Computed values

At the MACE-MPA-0+D3(BJ) (machine-learned potential) level, In₅P₂As₂Sb [Imm2] shows an isotropic shear modulus μ (Hill approximation) of 21.18 GPa, an E_VRH of 56.68 GPa, a ν_VRH of 0.338, a Vickers hardness HV from an empirical formula of 3.198 GPa, an aggregate compressional wave velocity VP of 4.052 km s⁻¹ and a transverse acoustic velocity vT in polycrystalline form of 2.003 km s⁻¹.
At the DFT-PBE level, MoGe (101̄0) [P6/mmm] (10.9 Å film) shows an electron work function of 4.25 eV.
At the DFT-HSE06 level, neutral interstitial hydrogen (Hᵢ) in Al₂PAs [P3m1] (48-atom cell) shows a computed largest energy gap near the Fermi level of 1.686 eV and a computed energy separation between the highest filled and lowest empty states of 0.000 eV.
At the DFT (LDA) level, cotunnite SrF₂ (001) (3.7 Å film) shows a surface formation energy of 0.74 J m-2. Experimentally, SrF2 (fluorite, Fm-3m) has a surface energy of 0.42 J/m² (controlled cleavage).
At the PBE+D4 level, the (010) surface of BaS2 [C2/c] (9.6 Å film) (remark: doubtful: it includes the strain energy of another functional's geometry) shows a surface formation energy of 0.66 J m-2.
According to DFT-PBE, a (110) surface slab of NiCoSi₂ (about 9 Å thick ({110} on the underlying tetragonal axes)) has an a-axis length of 4.415 Å, a lattice constant b of 4.745 Å, an average nearest-neighbor distance ⟨dNN⟩ of 2.309 Å and an out-of-plane distance between the outermost atoms of 6.700 Å.
At the DFT-PBE level, the (10-10) surface of wurtzite ZnSe [P63mc] (14.0 Å film) shows an ionization potential (IP) of 5.68 eV. Experimentally, ZnSe (F-43m) has an ionisation energy of 6.76 eV.
At the DFT-PBEsol level, a neutral Si vacancy (5-fold site) in BaMg2Zn2Si3 [P-4m2] (32-atom cell) shows an average outward displacement of the defect's nearest neighbors of -0.129 Å and a maximum change in position of a host atom of 0.486 Å.
According to PET-MAD-S 1.6 (machine-learned potential), Li₄BrCl₃ [Pm3̄m] has a Debye temperature ΘD from the average sound velocity of 370.4 K.
At the WC level, MgGeO3 [C2/m] shows a computed band-gap energy of 2.35 eV. In experiments on MgGeO3 (Pbca), the optical gap is 5.68 eV (polycrystal, 295 K, diffuse reflectance).
At the PBEsol+SOC level, HfTaPd2Si4 [Pm] (under -1% of biaxial strain in the (100) plane (on the ordered crystal's own axes)) shows an electronic density of states near the Fermi level (within about 0.4 eV) of 0.387 states/eV per atom.
At the DFT-PBE level, a sheet of Ge2TeSe shows a CBM depth below vacuum of 3.38 eV.
At the DFT-PBE level, a neutral arsenic vacancy defect (VAs) (next to 3 Ga and 1 In) in GaInPAs [Cm] (36-atom cell) shows an average outward displacement of the defect's nearest neighbors of -0.162 Å and a maximum change in position of a host atom of 0.812 Å.
At the DFT-r2SCAN level, α-Zr (101̄1) [P6₃/mmc] (12.1 Å film) shows an electron work function of 3.85 eV. As measured, Zr (P63/mmc) has a work function of 4.05 eV (thermionic).
According to DFT-PBEsol, C54 TiSi2 [Fddd] has an a-axis length of 4.760 Å, a lattice constant b of 8.176 Å and a cell length c of 8.502 Å. As measured, it has a = 4.8, b = 8.27, c = 8.55 Å (quoted from Rosenkranz and Frommeyer, on the paper's own axes).
According to MACE-MPA-0+D3(BJ) (machine-learned potential), ZrSiN₂O [Cc] has a volume per atom of 15.3 A^3/atom.
At the DFT-r2SCAN level, ZnMg₂Si₂ (001) [P2/c] (6.7 Å film) shows an electron work function of 3.78 eV.
According to PBE+D3(BJ), Sb₄Se₃SI₄ [Pm] has a formation enthalpy of -0.50 eV per atom.
According to DFT-PBE, Ti2Si2N4SO [Cm] has a maximum zone-centre vibrational frequency of the computational cell of 954.3 cm-1.
According to DFT-PBE, Mo substituting for Nb in full-Heusler NbFe2Al [Fm-3m] (1 in 8) has a substitutional energy of 0.88 eV.
At the rev-vdW-DF2 level, a sheet of WSSe [P-3m1] (3 layers) (remark: doubtful) shows an ionization potential (IP) of 5.47 eV.
At the HSE06@PBE level, SiGe (112̄0) [P3m1] (7.8 Å film, hydrogen-capped) shows a computed band-gap energy of 1.83 eV. Experiment gives Si0.5Ge0.5 (alloy, amorphous) an optical gap of 1.45 eV (film, hydrogenated a-Si,Ge:H, about 50 at.% Ge, glow discharge, Tauc plot).
At the PBE+D3(BJ) level, a sheet of ZnGe2SiTe2 [R3m] (1 layer) (remark: doubtful) shows an electronic density of states near the Fermi level (within about 0.2 eV) of 0.247 states/eV per atom.
According to MACE-MPA-0 (machine-learned potential), B1 LaSe (110) (4.3 Å film) has a surface formation energy of 0.83 J m-2.
At the WC level, vanadium incorporated on the zirconium sublattice (next to 4 S and 4 Se) in a sheet of ZrSeS₂ (1 in 8) shows a net spin magnetisation per cell of 1 μ_B and a maximum local spin moment of 1.020 μ_B.
According to DFT-PBEsol, fluorite-type Al₂Pt (111) [Fm3̄m] (10.2 Å film) has an electron work function of 4.32 eV.
According to DFT-r2SCAN, InAlGaScO₆ [R3] has an average electron effective mass of 0.37 m_0.
According to HSE06@PBE, a two-dimensional (2D) nanosheet of BiSbTe₃ [R3m] (3 layers) (remark: doubtful) has an ionization potential (IP) of 4.87 eV.
At the PET-MAD-S 1.6 (machine-learned potential) level, TaAsP [Cm] shows a bulk modulus B of 136 GPa.
At the PBE+D4 level, Zn₃S₂Se (100) [Imm2] (7.7 Å film) shows an ionization potential (IP) of 5.93 eV.
According to PET-OMat-S (machine-learned potential), Cd₅ZnP₂Bi₂ [Cmmm] has a formation enthalpy of 0.07 eV per atom.
At the DFT-PBEsol level, a neutral nitrogen vacancy defect (VN) (site 4 of 4) in Zr₅HfN₆ [P2/m] (24-atom cell) shows an average outward displacement of the defect's nearest neighbors of 0.053 Å and a maximum change in position of a host atom of 0.054 Å.